{"compound": "C1 Ni3 Zn1", "space_group": "Pm-3m", "method": "DFT (PBEsol)", "volume per atom [Å³ per atom]": 10.3}
{"compound": "Ge2 Ru1 W1", "space_group": "Fm-3m", "method": "DFT (PBE)", "volume per atom [Å³ per atom]": 14.8}
{"compound": "Nb3 Sb1", "space_group": "Pm-3n", "system": "-3.6% strain applied along the [001] axis", "method": "r2SCAN meta-GGA", "volume per atom [Å³ per atom]": 18.1, "observed": "unstrained Nb3 Sb1 (Pm-3n): volume = 18.19 Å³/atom (diffraction)"}
{"compound": "face-centered cubic Al", "system": "-0.5% strain applied along the [110] axis", "method": "DFT (PBEsol)", "volume per atom [Å³ per atom]": 16.1, "observed": "unstrained Al (Fm-3m): volume = 16.41 Å³/atom (diffraction)"}
{"compound": "Ca1 P2 Pd2", "space_group": "I4/mmm", "method": "DFT-LDA", "volume per atom [Å³ per atom]": 15.9}
{"compound": "Ag1 In1 Te2", "space_group": "I-42d", "method": "DFT-LDA", "volume per atom [Å³ per atom]": 31.6, "observed": "volume = 33.02 Å³/atom (diffraction)"}
{"compound": "ordered Sc0.5Al0.5N", "space_group": "P4/mmm", "system": "-0.5% strain applied along the [110] axis", "method": "CHGNet 0.3.0 (machine-learned potential)", "volume per atom [Å³ per atom]": 10.1}
{"compound": "ordered Cd0.5Zn0.5Te", "space_group": "R3m", "method": "DFT-LDA", "volume per atom [Å³ per atom]": 29.6}
{"compound": "C1 Ca1 N2", "space_group": "R-3m", "method": "AM05", "volume per atom [Å³ per atom]": 14.5, "observed": "volume = 14.54 Å³/atom (diffraction)"}
{"compound": "ordered MoGe0.5Si1.5", "space_group": "P4mm", "method": "DFT (PBE)", "volume per atom [Å³ per atom]": 14.0}
{"compound": "O1 S1 Sr2", "space_group": "P4/mmm", "method": "DFT-LDA", "volume per atom [Å³ per atom]": 21.8}
{"compound": "As1 C1 Ti2", "space_group": "R-3m", "method": "DFT-LDA", "volume per atom [Å³ per atom]": 12.8}
{"compound": "Mo1 Ti1", "space_group": "Pm-3m", "method": "DFT (PBEsol)", "volume per atom [Å³ per atom]": 15.3}